DFT results

| crystal | space group | case | theory | remark | result | lab value |
|---|---|---|---|---|---|---|
| delafossite AgAlO2 | R-3m | at 12 GPa | r2SCAN | - | volume 10.3 Å³ per atom | AgAlO2 (P63/mmc) at ambient pressure: volume 11.09 Å³/atom (diffraction) |
| S3 Se1 Te3 Zn7 | No. 160 | - | HSE06 | - | formation energy -0.74 eV per atom | - |
| Sc2 Se3 | No. 148 | - | r2SCAN | - | density 4.401 g/cm³; mean distance to the nearest neighbour 2.678 Å; lattice constant a 6.690 Å; lattice constant c 19.09 Å; mean distance from the Se site to its 4 nearest neighbours 2.710 Å | Sc2 Se3 (Sc2S3 type, orthorhombic, Fddd): density 4.55 g/cm³ (298 K) |
| Cu2 Sn1 Te3 | No. 44 | biaxial ε∥ = +0.8%, (001) plane | PBEsol | without LO-TO splitting | highest zone-center phonon 182 cm⁻¹ | - |
| orthorhombic MgSiN2 | - | - | r2SCAN+D3(BJ) | - | volume 10.5 Å³ per atom | - |
| Cu1 Pt1 | No. 123 | - | AM05 | - | calculated band gap 0.00 eV | - |
| Mg1 Mo1 O6 Sr2 | No. 2 | - | HSE06 | - | calculated smallest direct gap 3.646 eV | optical gap 2.7 eV (at room temperature, from the onset of optical absorption) |
| Ca2 Cd1 O6 Te1 | No. 146 | - | r2SCAN+D3(BJ)-ATM | - | static dielectric constant 12.2 | - |
| Te1 Ti2 | No. 194 | - | optB88-vdW | - | lowest optical phonon at the zone centre (negative if imaginary) 72.93 cm⁻¹ | - |
| ordered Cd0.5Zn0.5Te | No. 25 | biaxial ε∥ = -1%, (001) plane | PET-OMat-S (machine-learned potential) | - | energy relative to the unstrained cell 0.962 meV/atom; mean in-plane stress, positive in tension -0.474 GPa | - |
| Ba1 Cu1 Sn1 | No. 187 | - | HSE06 | - | calculated band gap 0.00 eV | - |
| B4 Hf1 Sc1 | No. 191 | superlattice period 1 + 1 | LDA | - | density of states within about 0.4 eV of the Fermi level 0.222 states/eV per atom | - |